CuNi3Zn4 in I4/mmm, under biaxial strain of -0.8% in the (001) plane; r²SCAN; lattice constant a: 5.266 Å; lattice constant c: 6.796 Å; density: 8.832 g/cm³; mean distance to the nearest neighbour: 2.520 Å; shortest distance from Cu to its first shell of neighbours: 2.520 Å; longest distance from Cu to its first shell of neighbours: 2.633 Å
HfSnS2Se2 in P3m1; PBE+D3(BJ); lattice constant a: 3.702 Å; lattice constant c: 12.00 Å; density: 6.054 g/cm³; mean distance to the nearest neighbour: 2.607 Å; shortest distance from Se to its first shell of neighbours: 2.682 Å; longest distance from Se to its first shell of neighbours: 2.688 Å
Hf3ZrO8 in Pmm2, under biaxial strain of -1.6% in the (001) plane; PBE; lattice constant a: 3.540 Å; lattice constant b: 7.078 Å; lattice constant c: 5.280 Å; density: 9.471 g/cm³; mean distance to the nearest neighbour: 2.050 Å; shortest distance from Zr to its first shell of neighbours: 2.060 Å
WMoP2As2 in Cm; PBEsol; lattice constant a: 11.43 Å; lattice constant b: 3.194 Å; lattice constant c: 5.129 Å; density: 8.721 g/cm³; mean distance to the nearest neighbour: 2.354 Å; β of the conventional cell: 90.58 °
B33 ZrNi in Cmcm, -1.6% biaxial strain in the (001) plane; r²SCAN; lattice constant a: 3.218 Å; lattice constant b: 9.844 Å; lattice constant c: 4.119 Å; density: 7.633 g/cm³; mean distance to the nearest neighbour: 2.650 Å; shortest distance from Ni to its first shell of neighbours: 2.631 Å; vs measured: ZrNi (orthorhombic Cmcm): a = 3.262, b = 9.972, c = 4.103 Å (300 K, powder XRD, on the paper's own axes)
Li2AgAlN2 in Pmn21; PBE; lattice constant a: 3.218 Å; lattice constant b: 8.269 Å; lattice constant c: 4.843 Å; density: 4.555 g/cm³; mean distance to the nearest neighbour: 1.995 Å; shortest distance from Ag to its first shell of neighbours: 2.364 Å
HfWO5 in Pmn21, 8 GPa; r²SCAN; lattice constant a: 3.787 Å; lattice constant b: 3.864 Å; lattice constant c: 13.04 Å; density: 7.700 g/cm³; mean distance to the nearest neighbour: 1.876 Å; shortest distance from W to its first shell of neighbours: 1.769 Å
CdMnAsCl in R3m, under biaxial strain of -1% in the (10-10) plane; PBE (remark: not the ground state); lattice constant a: 4.287 Å; lattice constant c: 20.95 Å; density: 4.199 g/cm³; mean distance to the nearest neighbour: 2.534 Å; shortest distance from Mn to its first shell of neighbours: 2.504 Å; longest distance from Mn to its first shell of neighbours: 2.559 Å
MnTiO2Br2 in Pmm2, +2% uniaxial strain along [100]; rev-vdW-DF2; lattice constant a: 3.512 Å; lattice constant b: 3.769 Å; lattice constant c: 8.534 Å; density: 4.332 g/cm³; mean distance to the nearest neighbour: 2.179 Å; shortest distance from Br to its first shell of neighbours: 2.513 Å
Ba3FeIr2O9 in P63/mmc; PBE+U; lattice constant a: 5.781 Å; lattice constant c: 14.32 Å
PtCuAl in I4mm, 6 GPa; PBEsol; lattice constant a: 3.054 Å; lattice constant c: 8.361 Å; density: 12.16 g/cm³; mean distance to the nearest neighbour: 2.532 Å; shortest distance from Pt to its first shell of neighbours: 2.559 Å; longest distance from Pt to its first shell of neighbours: 3.054 Å
SnGe4SSe4 in C2/m; PBEsol; lattice constant a: 13.13 Å; lattice constant b: 3.956 Å; lattice constant c: 9.728 Å; density: 5.717 g/cm³; mean distance to the nearest neighbour: 2.734 Å; β of the conventional cell: 119.5 °